rev-vdW-DF2 gives Fe3Pt2Ni3 in P4mm, No. 99 a formation energy from the elements of -0.12 eV per atom.

SevenNet-0 (machine-learned potential) predicts that Ba2TiZrO6 in P4/mmm, No. 123 has a formation energy from the elements of -3.18 eV per atom.

RPBE predicts that cesium dichloroiodate in R-3m, No. 166 (remark: doubtful: it relaxed to a cell whose proportions differ from the given one's by over 8%) has a formation energy from the elements of -1.12 eV per atom. Experiment gives it a formation enthalpy of -511 kJ/mol (powder, reaction calorimetry with aqueous silver nitrate).

rSCAN gives Sr2PbNbO6 in P4/mmm, No. 123 a formation energy from the elements of -2.49 eV per atom.

DFT-PBE predicts that SbGaS2Te in Imm2, No. 44 has a formation energy from the elements of -0.19 eV per atom.

PET-MAD-S 1.6 (machine-learned potential) gives CsTe2Se6 in R-3m, No. 166 a formation energy from the elements of -0.10 eV per atom.

DFT-PBE predicts that Al2AsSb in P3m1 (remark: doubtful: it includes the strain energy of another functional's geometry) has a formation energy from the elements of -0.29 eV per atom.

DFT-PBE predicts that CrVP2 in P-3m1, No. 164 (remark: doubtful: it includes the strain energy of another functional's geometry) has a formation energy from the elements of -0.68 eV per atom.

DFT-PBEsol predicts that CsRbW4S12 in F-43m, No. 216 has a formation energy from the elements of -0.45 eV per atom.

DFT-PBE gives MnCr2CGe in I4/mcm, No. 140 a formation energy from the elements of -0.04 eV per atom.

PET-OMat-S (machine-learned potential) predicts that Zr10Al7 in P-31m, No. 162 has a formation energy from the elements of -0.37 eV per atom.

PBE+U gives NaAgFeO2 in Cmc2_1, No. 36 a formation energy from the elements of -1.12 eV per atom.

DFT-PBE gives CsLaAl2Ge2 in Pmm2, No. 25 a formation energy from the elements of -0.19 eV per atom.

SCAN gives TaNbCN in Cm (remark: doubtful: it includes the strain energy of another functional's geometry) a formation energy from the elements of -0.80 eV per atom.

DFT (LDA) predicts that PtSSe in P6_3mc, No. 186 (remark: doubtful: it includes the strain energy of another functional's geometry) has a formation energy from the elements of 0.00 eV per atom.

DFT-PBEsol gives TiSi5C6 in P3m1, No. 156 a formation energy from the elements of -0.20 eV per atom.